Simulation summary

Task: estimate the PET-MAD-S 1.6 (machine-learned potential) result for C3SiSn (R3m, no. 160).
Answer: elastic tensor component C44 97.87 GPa

Q: What does PET-OMat-S (machine-learned potential) give for Ag2GaSr (R-3m, no. 166)?
A: The elastic tensor component C44 is 10.77 GPa, the νH is 0.324, the longitudinal wave speed cL in a polycrystal is 3.219 km s⁻¹, the aggregate shear-wave velocity VS is 1.643 km s⁻¹ and the Debye temperature from elastic constants is 186.9 K.

Q: What does r²SCAN give for K (Im-3m)?
A: The elastic tensor component C44 is 2.65 GPa and the νH is 0.337.
In experiments on it, the C44 is 1.9 GPa (cubic, single crystal, 298 K, adiabatic) and the Poisson's ratio is 0.35 (bcc, 298 K, annealed).

Task: estimate the PET-OMat-S (machine-learned potential) result for HfRu2N3 (P-3m1).
Answer: elastic tensor component C44 162.4 GPa, νH 0.288, longitudinal wave speed cL in a polycrystal 6.555 km s⁻¹, aggregate shear-wave velocity VS 3.579 km s⁻¹ and Debye temperature from elastic constants 546.3 K

Task: estimate the PET-OMat-S (machine-learned potential) result for AgBi2CuLi4 (R3m, no. 160).
Answer: elastic tensor component C44 13.45 GPa

Task: estimate the PBE+D3(BJ) result for As2Ga2InSb (P3m1, no. 156) (remark: doubtful).
Answer: elastic tensor component C44 24.01 GPa, νH 0.273, empirically estimated Vickers hardness 4.257 GPa, longitudinal wave speed cL in a polycrystal 4.120 km s⁻¹, aggregate shear-wave velocity VS 2.303 km s⁻¹ and Debye temperature from elastic constants 253.2 K

Task: estimate the PET-OMat-S (machine-learned potential) result for CaMgSeTe (R3m).
Answer: elastic tensor component C44 28.18 GPa

Q: What does SevenNet-0 (machine-learned potential) give for Mg6Se5Te (P3m1, no. 156)?
A: The elastic tensor component C44 is 14.78 GPa, the νH is 0.326, the longitudinal wave speed cL in a polycrystal is 4.460 km s⁻¹, the aggregate shear-wave velocity VS is 2.266 km s⁻¹ and the Debye temperature from elastic constants is 248.7 K.

Q: What does PET-OMAD-S (machine-learned potential) give for cadmium selenide (P6_3/mmc, no. 194)?
A: The elastic tensor component C44 is 6.79 GPa.

Q: What does EAM (force field) give for Al7MoNi3W (P312, no. 149) (remark: doubtful: it relaxed to a cell whose proportions differ from the given one's by over 8%)?
A: The elastic tensor component C44 is 28.29 GPa, the νH is 0.327, the longitudinal wave speed cL in a polycrystal is 4.704 km s⁻¹, the aggregate shear-wave velocity VS is 2.383 km s⁻¹ and the Debye temperature from elastic constants is 320.9 K.

Task: estimate the Stillinger-Weber (force field) result for ordered Cd0.5Zn0.5S (P3m1, no. 156) (in the unit cell of CdZnSe2).
Answer: elastic tensor component C44 32.23 GPa

Task: estimate the PET-OMat-S (machine-learned potential) result for BiGeSbSe4 (R3m, no. 160) (remark: doubtful: it relaxed to a cell whose proportions differ from the given one's by over 8%).
Answer: elastic tensor component C44 7.75 GPa, νH 0.369, longitudinal wave speed cL in a polycrystal 2.765 km s⁻¹, aggregate shear-wave velocity VS 1.258 km s⁻¹ and Debye temperature from elastic constants 142.8 K

Task: estimate the PBE+D3 result for zinc germanium nitride (R3m, no. 160).
Answer: elastic tensor component C44 66.91 GPa

Q: What does MACE-MPA-0 (machine-learned potential) give for CoNiPtSi6 (I4mm, no. 107)?
A: The elastic tensor component C44 is 40.83 GPa, the νH is 0.393, the longitudinal wave speed cL in a polycrystal is 5.784 km s⁻¹, the aggregate shear-wave velocity VS is 2.428 km s⁻¹ and the Debye temperature from elastic constants is 337.6 K.

Task: estimate the PBEsol result for Sn3SSeTe (P3m1).
Answer: elastic tensor component C44 51.04 GPa, νH 0.256, longitudinal wave speed cL in a polycrystal 3.965 km s⁻¹, aggregate shear-wave velocity VS 2.271 km s⁻¹ and Debye temperature from elastic constants 250.8 K

Task: estimate the rev-vdW-DF2 result for niobium.
Answer: elastic tensor component C44 13.83 GPa, νH 0.431, longitudinal wave speed cL in a polycrystal 4.968 km s⁻¹, aggregate shear-wave velocity VS 1.734 km s⁻¹ and Debye temperature from elastic constants 223.9 K
As measured, it has a C44 of 28.73 GPa (bcc, single crystal, 300 K), a Poisson's ratio of 0.38 (bcc, 293 K), a longitudinal speed of sound of 5.033 km/s (bcc, polycrystal, textured, <110> along BD), a transverse speed of sound of 2092 m/s (293 K) and a Debye temperature of 277 K (calorimetric, low-temperature specific heat).

Q: What does SevenNet-l3i5+D3(BJ) (machine-learned potential) give for ordered In0.5Ga0.5As (P3m1, no. 156)?
A: The elastic tensor component C44 is 21.75 GPa, the νH is 0.304, the empirically estimated Vickers hardness is 3.687 GPa, the longitudinal wave speed cL in a polycrystal is 4.014 km s⁻¹, the aggregate shear-wave velocity VS is 2.128 km s⁻¹ and the Debye temperature from elastic constants is 239.8 K.

Q: What does PET-MAD-S 1.6 (machine-learned potential) give for CuIn2SbS2 (I-4m2)?
A: The elastic tensor component C44 is 27.86 GPa, the νH is 0.339, the longitudinal wave speed cL in a polycrystal is 4.023 km s⁻¹, the aggregate shear-wave velocity VS is 1.987 km s⁻¹ and the Debye temperature from elastic constants is 226.1 K.

Task: estimate the PET-OMat-S (machine-learned potential) result for AsGa2InP2 (I-4m2, no. 119).
Answer: elastic tensor component C44 46.92 GPa

Task: estimate the Stillinger-Weber (force field) result for ordered CdSe0.75Te0.25 (P3m1, no. 156).
Answer: elastic tensor component C44 25.32 GPa, νH 0.270, longitudinal wave speed cL in a polycrystal 3.838 km s⁻¹, aggregate shear-wave velocity VS 2.154 km s⁻¹ and Debye temperature from elastic constants 231.8 K

Task: estimate the PET-OMat-S (machine-learned potential) result for CCr2Mn2 (P4/mmm, no. 123).
Answer: elastic tensor component C44 99.02 GPa, νH 0.219, longitudinal wave speed cL in a polycrystal 7.122 km s⁻¹, aggregate shear-wave velocity VS 4.272 km s⁻¹ and Debye temperature from elastic constants 639.6 K

Q: What does PET-MAD-S 1.6 (machine-learned potential) give for niobium phosphide (I4_1md, no. 109)?
A: The elastic tensor component C44 is 98.21 GPa, the νH is 0.254, the longitudinal wave speed cL in a polycrystal is 6.849 km s⁻¹, the aggregate shear-wave velocity VS is 3.931 km s⁻¹ and the Debye temperature from elastic constants is 516.0 K.
Experiment gives it a C44 of 109 GPa (tetragonal non-centrosymmetric, single crystal, 77 K, ultrasound pulse-echo).

Q: What does MACE-MPA-0 (machine-learned potential) give for AsClCrLi (P3m1, no. 156)?
A: The elastic tensor component C44 is 16.58 GPa, the νH is 0.303, the longitudinal wave speed cL in a polycrystal is 4.119 km s⁻¹, the aggregate shear-wave velocity VS is 2.191 km s⁻¹ and the Debye temperature from elastic constants is 276.7 K.

Task: estimate the PET-OMat-S (machine-learned potential) result for Ni2Sb2SrTi (R3m, no. 160).
Answer: elastic tensor component C44 38.64 GPa, νH 0.256, longitudinal wave speed cL in a polycrystal 4.462 km s⁻¹, aggregate shear-wave velocity VS 2.556 km s⁻¹ and Debye temperature from elastic constants 303.6 K

Task: estimate the GFN1-xTB (tight binding) result for wurtzite InAs (P63mc).
Answer: elastic tensor component C44 11.39 GPa, νH 0.376, empirically estimated Vickers hardness 2.170 GPa, longitudinal wave speed cL in a polycrystal 3.587 km s⁻¹, aggregate shear-wave velocity VS 1.601 km s⁻¹ and Debye temperature from elastic constants 176.9 K
In the lab, InAs (F-43m) shows a Poisson's ratio of 0.28 (polycrystal), a longitudinal speed of sound of 4.2 km/s, a transverse speed of sound of 2.35 km/s and a Debye temperature of 249 K (bulk value). In the lab, InAs (sphalerite, F-43m) shows a Vickers hardness of 3.3 GPa.

Task: estimate the PET-OMAD-S+D3(BJ) (machine-learned potential) result for GaIn3Se2Te2 (P3m1, no. 156).
Answer: elastic tensor component C44 12.95 GPa

Q: What does SevenNet-l3i5 (machine-learned potential) give for BaHfO2S (P4/mmm, no. 123) (at 3 gigapascals)?
A: The elastic tensor component C44 is 46.14 GPa.

Q: What does PET-OMat-S (machine-learned potential) give for AgLi2 (P6/mmm, no. 191)?
A: The elastic tensor component C44 is 9.08 GPa, the νH is 0.323, the longitudinal wave speed cL in a polycrystal is 3.519 km s⁻¹, the aggregate shear-wave velocity VS is 1.798 km s⁻¹ and the Debye temperature from elastic constants is 236.6 K.

Q: What does PBEsol give for CdHgSSe (P3m1, no. 156) (remark: doubtful)?
A: The elastic tensor component C44 is 12.40 GPa, the νH is 0.381, the longitudinal wave speed cL in a polycrystal is 3.379 km s⁻¹, the aggregate shear-wave velocity VS is 1.480 km s⁻¹ and the Debye temperature from elastic constants is 166.2 K.

Q: What does PET-OMAD-S (machine-learned potential) give for TiNb3Si2C6 (P3m1)?
A: The elastic tensor component C44 is 41.52 GPa, the νH is 0.346, the longitudinal wave speed cL in a polycrystal is 7.471 km s⁻¹, the aggregate shear-wave velocity VS is 3.621 km s⁻¹ and the Debye temperature from elastic constants is 520.2 K.

Q: What does PET-OMAD-S (machine-learned potential) give for BCu2GaS4 (I-4, no. 82)?
A: The elastic tensor component C44 is 61.72 GPa, the νH is 0.301, the longitudinal wave speed cL in a polycrystal is 6.053 km s⁻¹, the aggregate shear-wave velocity VS is 3.231 km s⁻¹ and the Debye temperature from elastic constants is 427.1 K.

Q: What does PET-OMAD-S (machine-learned potential) give for AsLi2PPb (P4mm, no. 99)?
A: The elastic tensor component C44 is 6.17 GPa.